First-principles data

* Sr2Zn3InAl4 (P-4m2): r2SCAN lattice parameter a 4.381 Å, c-axis lattice parameter 11.25 Å
* rhombohedral Mo₄Nb₃ (R3̄): r2SCAN lattice parameter a 12.02 Å, c-axis lattice parameter 5.555 Å
* orthorhombic MoTa₇ (Pmmm), W_Ta (site 4 of 5), 1/28 substitution: r2SCAN lattice parameter a 3.280 Å, unit cell dimension b 4.641 Å, c-axis lattice parameter 9.268 Å, mean distance between the dopant and its 14 nearest neighbours 3.015 Å, relative change in mean atomic volume -0.452 %
* TiVMo2N4 (P-6m2), F substituting for N (next to 3 Mo and 3 V), 1 in 16: r2SCAN lattice parameter a 2.824 Å, c-axis lattice parameter 11.16 Å, mean distance between the dopant and its 6 nearest neighbours 2.259 Å, relative change in mean atomic volume 1.406 %
* orthorhombic Bi₂Ni₄Zr₃Sb₂ (Fmm2), Lu_Zr (site 2 of 2), 1/9 substitution: r2SCAN lattice parameter a 8.667 Å, unit cell dimension b 8.651 Å, c-axis lattice parameter 12.28 Å, mean distance between the dopant and its 4 nearest neighbours 2.665 Å, relative change in mean atomic volume 0.690 %
* trigonal CdPb₂S₃ (P3̄m1), Se_S (next to 3 Cd and 3 Pb), 1/27 substitution: r2SCAN lattice parameter a 4.104 Å, c-axis lattice parameter 10.08 Å, mean distance between the dopant and its 6 nearest neighbours 2.940 Å, relative change in mean atomic volume 0.475 %
* RhAgP2O8 (P-1): r2SCAN lattice parameter a 4.763 Å, unit cell dimension b 4.763 Å, c-axis lattice parameter 6.931 Å
* thortveitite-type In₂Ge₂O₇ (C2/m), Zr_In, 1/6 substitution: r2SCAN lattice parameter a 6.867 Å, unit cell dimension b 8.761 Å, c-axis lattice parameter 4.968 Å, mean distance between the dopant and its 6 nearest neighbours 2.095 Å, relative change in mean atomic volume 1.711 %
* γ-MoC (P6̄m2), Co_Mo, 1/18 substitution: r2SCAN lattice parameter a 2.904 Å, c-axis lattice parameter 2.803 Å, mean distance between the dopant and its 6 nearest neighbours 2.182 Å, relative change in mean atomic volume -0.999 %
* tetragonal Au₂CoMg₃ (P4/mmm): r2SCAN (remark: doubtful: the cells may be in different spin or electronic states, so their differences needn't come from the stated change) lattice parameter a 3.130 Å, c-axis lattice parameter 9.809 Å, density ρ 9.086 g cm⁻³, average nearest-neighbour interatomic distance 2.719 Å, average bond length from Co to its 8 closest atoms 2.630 Å
* tetragonal ZnBa₃N₂O (P4/mmm): r2SCAN lattice parameter a 4.107 Å, c-axis lattice parameter 9.166 Å
* tetragonal RbBC₄N₄ (I4₁/a): r2SCAN lattice parameter a 7.127 Å, c-axis lattice parameter 14.63 Å; vs expt.: a = 7.135 Å (X-ray diffraction)
* trigonal ZrHf₃SSe₇ (P3m1): r²SCAN+D3(BJ) lattice parameter a 3.744 Å, c-axis lattice parameter 24.64 Å
* MgSc2Ru4Al (P4/mmm), Si substituting for Al, 1 in 4: r2SCAN lattice parameter a 4.397 Å, c-axis lattice parameter 6.246 Å, mean distance between the dopant and its 8 nearest neighbours 2.594 Å, relative change in mean atomic volume -0.484 %
* tetragonal AlNb₂Ta (P4/mmm): r2SCAN lattice parameter a 3.394 Å, c-axis lattice parameter 6.051 Å
* orthorhombic AlGaAu₂Ba (Cmme): PBEsol lattice parameter a 6.529 Å, unit cell dimension b 6.535 Å, c-axis lattice parameter 10.37 Å
* monoclinic Au₂Pd₆Pt (C2/m): r2SCAN lattice parameter a 8.853 Å, unit cell dimension b 3.954 Å, c-axis lattice parameter 8.395 Å
* tetragonal CuKCs₄O₂Se (P4/mmm): r2SCAN lattice parameter a 5.945 Å, c-axis lattice parameter 8.764 Å
* orthorhombic Hg₂Be₂STe₃ (Pmm2), vanadium replacing Be (next to 4 Te), 1/8 substitution: r2SCAN lattice parameter a 4.127 Å, unit cell dimension b 4.271 Å, c-axis lattice parameter 12.16 Å, mean distance between the dopant and its 4 nearest neighbours 2.689 Å, relative change in mean atomic volume 2.225 %
* rhombohedral Al₂NiSr (R3̄m): r2SCAN lattice parameter a 4.202 Å, c-axis lattice parameter 17.22 Å, density ρ 3.789 g cm⁻³, average nearest-neighbour interatomic distance 2.688 Å, smallest interatomic separation 2.471 Å
* tetragonal Pd₄Sr₂Ge₃Si (P4̄m2), Pt_Pd (site 3 of 3), 1/16 substitution: r2SCAN lattice parameter a 4.370 Å, c-axis lattice parameter 10.20 Å, mean distance between the dopant and its 5 nearest neighbours 2.509 Å, relative change in mean atomic volume -0.046 %
* tetragonal Ga₂AuPtLa (P4/nmm): r2SCAN lattice parameter a 4.425 Å, c-axis lattice parameter 10.32 Å, density ρ 11.02 g cm⁻³, average nearest-neighbour interatomic distance 2.688 Å, smallest interatomic separation 2.462 Å
* orthorhombic PtSi (Pnma): r2SCAN (remark: doubtful: the k-mesh, or the interpolation on it, may be too coarse) lattice parameter a 5.600 Å, unit cell dimension b 3.622 Å, c-axis lattice parameter 5.944 Å; vs expt.: a = 5.61, b = 3.6, c = 5.95 Å (powder, X-ray diffraction, on the paper's own axes)
* Pd₂FeO₆, atomically thin sheet: r2SCAN lattice parameter a 5.210 Å, thickness between the outermost atoms 1.923 Å
* orthorhombic In₃Sc₄N₇ (Immm), Ge_In (site 2 of 2), 1/6 substitution: r2SCAN lattice parameter a 3.224 Å, unit cell dimension b 4.551 Å, c-axis lattice parameter 22.45 Å, mean distance between the dopant and its 6 nearest neighbours 2.219 Å, relative change in mean atomic volume -1.264 %
* K2Li2ZrTe4 (C2), Sb substituting for Zr, 1 in 4: r2SCAN lattice parameter a 6.576 Å, unit cell dimension b 14.63 Å, c-axis lattice parameter 6.563 Å, mean distance between the dopant and its 4 nearest neighbours 2.827 Å, relative change in mean atomic volume 0.449 %
* Al₂Ti₅C₃ MAX phase, Na_Ti (site 3 of 3), 1/20 substitution: r2SCAN lattice parameter a 3.070 Å, c-axis lattice parameter 49.06 Å, mean distance between the dopant and its 3 nearest neighbours 2.341 Å, relative change in mean atomic volume 1.562 %
* orthorhombic Zn₂CdS₃ (Imm2): r2SCAN lattice parameter a 3.898 Å, unit cell dimension b 11.76 Å, c-axis lattice parameter 5.580 Å
* monoclinic Sn₃ZnMgO₈ (Cm): HSE06 lattice parameter a 9.990 Å, unit cell dimension b 6.122 Å, c-axis lattice parameter 5.363 Å
* tetragonal AlMn (P4/mmm): PBEsol lattice parameter a 2.730 Å, c-axis lattice parameter 3.418 Å; vs expt.: a = 2.77, c = 3.54 Å (τ, tetragonally distorted CsCl type)
* rhombohedral Ga₇P₆As (R3m), Si_Ga (site 6 of 7), 1/21 substitution: r2SCAN lattice parameter a 3.873 Å, c-axis lattice parameter 66.35 Å, mean distance between the dopant and its 4 nearest neighbours 2.312 Å, relative change in mean atomic volume -0.263 %
* monoclinic Pd₂AsTe (P2₁/c): r2SCAN lattice parameter a 8.227 Å, unit cell dimension b 6.565 Å, c-axis lattice parameter 5.886 Å